First-principles data

Compound; System; Functional; Remark; Result; experimental value
ullmannite-type PdSbS; -; DFT-r2SCAN; -; lattice constant a 6.243 Å; a = 6.185 Å
(Zn, Ti)-codoped w-AlN with Zn on 16.7% and Ti on 16.7% of cation sites; stress-free, one quasi-random Al32Zn8Ti8N48 cell; DFT-HSE06; not checked against measurements; "lattice constant a 3.167 Å; lattice constant c 5.028 Å"; -